ZnGaBS₄ in I-4, no. 82 | HSE06 | calculated smallest valence-to-conduction band separation at the same k-point 3.76 eV | ρ 3.44 g/cc | energy relative to the most stable decomposition products 12 meV atom⁻¹
zinc-blende ZnSe | r2SCAN | electron effective mass 0.13 m_e [experiment: electron mass 0.17 m_e]